Simulation summary

At the MS2 level, wurtzite aluminum nitride (space group #186) ((10-10)-plane biaxial strain: -1%) shows a hole conductivity effective mass (directional harmonic mean) of 0.655 m₀.
At the MACE-MPA-0 (machine-learned potential) level, ordered PbHf0.5Ti0.5O3 (space group #25) ((001)-plane biaxial strain: -1.6%) shows an energy relative to the unstrained structure of 3.567 meV per atom and an average of the two in-plane principal stresses (tension taken as positive) of -2.137 GPa.
At the PBEsol level, C2 Si1 Zr1 (space group #186) shows a ΔE_f of 0.03 eV/atom.
According to HSE06@PBE, Ba1 Hf1 N2 (space group #160) has a theoretical lowest direct bandgap of 3.360 eV. As measured, Ba1 Hf1 N2 (P4/nmm) has a smallest direct gap of 2.18 eV (298 K, diffuse reflectance).
According to rev-vdW-DF2, MoReS4 (space group P-6m2) (at 0.5 GPa) has an average volume per atom of 17.4 Å³/atom.
According to PBE, Ca3Mn4Pb4 (space group I-42m) has a largest atomic spin magnetic moment of 2.730 μB.
At the HSE06@PBE level, ordered Ge0.25Si0.75 (space group #160) shows a theoretical lowest direct bandgap of 1.772 eV.
At the EAM (force field) level, Fe1 Ni2 Pt1 (space group #65) shows a lowest zone-center optical phonon frequency (negative if imaginary) of 76.25 cm-1.
According to rev-vdW-DF2, I2 P2 Si1 Ti1 (space group #6) has a ΔE_f of -0.43 eV/atom.
According to rev-vdW-DF2, a freestanding sheet of Se1 Te1 W1 (strained +2.4% along both in-plane axes) has an energy relative to the unstrained structure of 14.51 meV per atom and a mean in-plane 2D stress (positive = tensile) of 2.731 N/m.
At the PBE level, S5 Ta1 V1 (space group #31) shows a hole conductivity effective mass (directional harmonic mean) of 1.143 m₀.
According to PBE, O9 Pb1 Sr2 Ti3 (space group #123) (remark: doubtful) has a hole conductivity effective mass (directional harmonic mean) of 1.492 m₀.
According to PBE, Hg4S2SeTe (space group P3m1) (P3m1 order with 10% unlike pairs) has an average volume per atom of 30.6 Å³/atom.
At the PBE level, Cd1 Mg1 Te3 Zn1 (space group #156) ((0001)-plane biaxial strain: +1%) (remark: doubtful) shows a low-frequency dielectric constant of 11.1.
According to revPBE, N8 Si3 Zr3 (space group #174) ((0001)-plane biaxial strain: -1.6%) has a theoretical lowest direct bandgap of 2.133 eV.
At the RPBE level, Mo3Sb2 (space group R-3m) shows an electronic density of states near the Fermi level (within about 0.2 eV) of 0.750 states/eV per atom.
According to PW91, tin(II) bromide iodide (space group #129) has a theoretical lowest direct bandgap of 1.674 eV.
At the GFN1-xTB (tight binding) level, 1T-NbSe2 (space group P-3m1) (-3% biaxial strain in the (0001) plane, other dimensions held) shows a theoretical VBM–CBM gap of 0.00 eV. In experiments on unstrained NbSe2 (P63/mmc), the band gap is 0 eV (a metal, no gap).
According to BKS (force field), alpha-cristobalite SiO2 (space group P41212) (+1% uniaxial strain along [110]) has an energy relative to the unstrained structure of 0.258 meV per atom and a uniaxial stress (+ tensile, − compressive) of 0.540 GPa.
According to PBE+rVV10L, Cd2WMoO8 (space group P2) (remark: doubtful) has a hole conductivity effective mass (directional harmonic mean) of 1.735 m₀.
At the LDA level, a freestanding sheet of tin disulfide (strained +4% along both in-plane axes) shows an electron band mass of 0.39 m₀.
At the PBEsol+SOC level, sodium bromide (space group #225) (with the lattice vectors of NaCl) shows a theoretical VBM–CBM gap of 4.47 eV. When unstrained NaBr (NaCl structure, Fm-3m) is measured, the band gap is 7.5 eV.
According to PET-MAD-S 1.6 (machine-learned potential), Ge2 Ni1 Pd1 (space group #26) ((001)-plane biaxial strain: -4.5%, cell clamped out of plane) has an energy relative to the unstrained structure of 57.16 meV per atom and an average of the two in-plane principal stresses (tension taken as positive) of -15.66 GPa.
According to optB86b-vdW, Ca1 Co1 Pd1 Sb2 (space group #115) has a theoretical VBM–CBM gap of 0.00 eV.
At the PBEsol level, Na3Fe3NiO8 (space group R-3m) (remark: doubtful) shows a total magnetic moment per atom of 0.20 μ_B/atom.
According to RPBE, O6 Pb2 Ru1 Sn1 (space group #87) has a total magnetic moment per atom of 0.20 μ_B/atom.
At the PBEsol level, Hf1 La1 N1 O2 (space group #51) (remark: doubtful) shows a hole conductivity effective mass (directional harmonic mean) of 0.580 m₀.
At the MACE-MPA-0 (machine-learned potential) level, zinc-blende Si0.5Ge0.5 (remark: without LO-TO splitting) shows a top zone-centre optical mode of 316 cm-1. Experimentally, Si0.5Ge0.5 (diamond-type random alloy, Fd-3m) has a highest zone-centre phonon of 490 cm⁻¹ (film, 300 K, Raman scattering).
At the PBE+U level, Cs2 F6 Ni1 Tl1 (space group #225) shows a ΔE_f of -2.52 eV/atom.
At the LDA level, Al3 Cu2 (space group #164) ((0001)-plane biaxial strain: +1.6%, cell clamped out of plane) shows an electronic density of states near the Fermi level (within about 0.2 eV) of 0.272 states/eV per atom, an energy relative to the unstrained structure of 6.759 meV per atom and an average of the two in-plane principal stresses (tension taken as positive) of 4.372 GPa.
According to PBE+D3(BJ), Nb1 S2 Se2 W1 (space group #156) has an average volume per atom of 19.2 Å³/atom.
According to PBEsol, Li3 Nb1 S4 (space group #215) ((001)-plane biaxial strain: +0.75%) has an energy relative to the unstrained structure of 0.152 meV per atom and an average of the two in-plane principal stresses (tension taken as positive) of 0.238 GPa.